Task: estimate the r2SCAN result for TaMoCN (space group P3m1, trigonal).
Answer: intrinsic resistivity at 300 K 33.7 μΩ·cm

Q: What does PBEsol give for the lanthanum ruthenium silicide LaRu₂Si₂ (space group I4/mmm, tetragonal) (constrained to the LaNi₂Si₂ lattice)?
A: The intrinsic resistivity at 300 K is 13.4 μΩ·cm.

Task: estimate the r2SCAN result for rock-salt TaC (space group Fm-3m) (-0.5% biaxial strain in the (001) plane).
Answer: intrinsic resistivity at 300 K 18.6 μΩ·cm
Measurements on unstrained TaC (NaCl type, Fm-3m) find a resistivity of 30 μΩ cm.

Task: estimate the PBEsol result for kotulskite (palladium monotelluride) (space group P6₃/mmc, hexagonal) (under biaxial strain of -1.5% in the (0001) plane).
Answer: intrinsic resistivity at 300 K 22.9 μΩ·cm
As measured, unstrained PdTe (NiAs-type hexagonal, P63/mmc) has a resistivity of 61.7 μΩ cm (single crystal, 300 K, four-probe resistivity).

Q: What does PBEsol give for titanium (Ti) (space group P6/mmm, hexagonal) (under biaxial strain of -1% in the (0001) plane)?
A: The intrinsic resistivity at 300 K is 44.0 μΩ·cm.
In the lab, unstrained Ti (phase not stated) shows a resistivity of 42 μΩ cm (273 K, bulk metal).

Task: estimate the PBEsol result for the Au-In compound AuIn₂ (space group Fm3̄m, cubic).
Answer: intrinsic resistivity at 300 K 7.8 μΩ·cm
In experiments on it, the resistivity is 8 μΩ cm (295 K, quoted from Jan et al.).

Task: estimate the r2SCAN result for rock-salt zirconium monoboride (space group Fm3̄m, cubic).
Answer: intrinsic resistivity at 300 K 11.1 μΩ·cm
Measurements on it find a resistivity of 30 μΩ cm (fcc).

Q: What does PBEsol give for fluorite-type niobium dihydride (space group Fm3̄m, cubic) (+2.4% uniaxial strain parallel to [001])?
A: The intrinsic resistivity at 300 K is 12.0 μΩ·cm.

Q: What does PBEsol give for the molybdenum titanium nitride MoTiN₂ (space group P6̄m2, hexagonal)?
A: The intrinsic resistivity at 300 K is 57.2 μΩ·cm.

Q: What does r2SCAN give for 3C-metallic silver?
A: The intrinsic resistivity at 300 K is 1.8 μΩ·cm.
As measured, it has a resistivity of 1.6 μΩ cm (fcc, 293 K).

Q: What does PBEsol give for HfNbB2 (space group R-3m) (on the lattice of HfNbC2)?
A: The intrinsic resistivity at 300 K is 5.7 μΩ·cm.

Task: estimate the PBEsol result for hafnium indium carbide (Hf₂InC) (space group P6₃/mmc, hexagonal) (constrained to the Ti₂InC lattice).
Answer: intrinsic resistivity at 300 K 9.8 μΩ·cm
As measured, unstrained Hf2InC (211 MAX phase, P63/mmc) has a resistivity of 55 μΩ cm (300 K).

Task: estimate the r2SCAN result for L12 Pt₃Ag (space group Pm3̄m, cubic).
Answer: intrinsic resistivity at 300 K 8.7 μΩ·cm

Q: What does r2SCAN give for fcc vanadium dihydride (under biaxial strain of -1.5% in the (001) plane)?
A: The intrinsic resistivity at 300 K is 13.8 μΩ·cm.

Q: What does PBEsol give for the hafnium tantalum carbide HfTaC₂ (space group P4/mmm, tetragonal)?
A: The intrinsic resistivity at 300 K is 15.0 μΩ·cm.

Task: estimate the PBEsol result for NaAlSi (space group P4/nmm) (+1% biaxial strain in the (001) plane) (remark: doubtful).
Answer: intrinsic resistivity at 300 K 91.9 μΩ·cm
When unstrained NaAlSi (tetragonal anti-PbFCl type, P4/nmm) is measured, the resistivity is 19700 μΩ cm (along c, 300 K, electrical transport).

Q: What does PBEsol give for tungsten monophosphide (WP) (space group P6₃/mmc, hexagonal)?
A: The intrinsic resistivity at 300 K is 17.0 μΩ·cm.
When WP (orthorhombic MnP-type (B31), Pnma) is measured, the resistivity is 40 μΩ cm (single crystal, 295 K, four-probe resistivity).

Q: What does PBEsol give for the zirconium tungsten aluminum carbide ZrWAlC (space group P6₃mc, hexagonal) (constrained to the NbWAlC lattice)?
A: The intrinsic resistivity at 300 K is 28.3 μΩ·cm.

Task: estimate the r2SCAN result for anti-NiAs-type niobium(III) nitride.
Answer: intrinsic resistivity at 300 K 18.1 μΩ·cm
Experiment gives NbN (phase not stated) a resistivity of 58 μΩ cm.

Q: What does PBEsol give for Ti₂AlN MAX phase (under biaxial strain of -1.2% in the (0001) plane)?
A: The intrinsic resistivity at 300 K is 17.0 μΩ·cm.
When unstrained Ti2AlN (MAX phase, P63/mmc) is measured, the resistivity is 35.002 μΩ cm (polycrystal, conductivity of a pellet).

Q: What does PBEsol give for CuAl2-type CuIn2 (space group I4/mcm)?
A: The intrinsic resistivity at 300 K is 6.1 μΩ·cm.

Task: estimate the PBEsol result for the tantalum tungsten nitride TaW₂N₃ (space group P6̄2m, hexagonal).
Answer: intrinsic resistivity at 300 K 21.2 μΩ·cm

Q: What does PBEsol give for bcc molybdenum (+3% shear, axes [001] and [110])?
A: The intrinsic resistivity at 300 K is 5.3 μΩ·cm.
Experiment gives unstrained Mo (bcc, Im-3m) a resistivity of 5.2 μΩ cm (273 K).

Q: What does PBEsol give for Ti2AlC MAX phase (space group P63/mmc)?
A: The intrinsic resistivity at 300 K is 11.3 μΩ·cm.
In the lab, it shows a resistivity of 39 μΩ cm (300 K).

Q: What does PBEsol give for β-PdCu (+2% uniaxial strain parallel to [110])?
A: The intrinsic resistivity at 300 K is 4.6 μΩ·cm.
Experimentally, unstrained PdCu (Pm-3m) has a resistivity of 5.48 μΩ cm (polycrystal, 295 K, resistometry).

Q: What does PBEsol give for osbornite (titanium(III) nitride) (+3.6% uniaxial strain parallel to [001])?
A: The intrinsic resistivity at 300 K is 17.5 μΩ·cm.
Experiment gives unstrained TiN (Fm-3m) a resistivity of 25 μΩ cm (bulk).

Task: estimate the r2SCAN result for IrO2 (space group P42/mnm) (+2.4% biaxial strain in the (001) plane).
Answer: intrinsic resistivity at 300 K 10.3 μΩ·cm
In experiments on unstrained IrO2 (rutile, P42/mnm), the resistivity is 35 μΩ cm (bulk).

Q: What does PBEsol give for MoPt (space group Pmma) (+1.5% biaxial strain in the (010) plane)?
A: The intrinsic resistivity at 300 K is 21.5 μΩ·cm.

Task: estimate the PBEsol result for platinum (Pt) (space group Fm3̄m, cubic).
Answer: intrinsic resistivity at 300 K 8.3 μΩ·cm
Measurements on it find a resistivity of 10.6 μΩ cm (bulk).

Task: estimate the r2SCAN result for hexagonal magnesium diboride.
Answer: intrinsic resistivity at 300 K 6.5 μΩ·cm
Experimentally, MgB2 (P6/mmm) has a resistivity of 14.4 μΩ cm (polycrystal, 300 K, fully dense, minor MgO, four-probe).

Q: What does PBEsol give for B2 MgAg (space group Pm3̄m, cubic)?
A: The intrinsic resistivity at 300 K is 3.8 μΩ·cm.
Measurements on it find a resistivity of 4.873 μΩ cm.

Task: estimate the r2SCAN result for the Sr-In compound SrIn₂ (space group P6₃/mmc, hexagonal) (remark: doubtful).
Answer: intrinsic resistivity at 300 K 39.5 μΩ·cm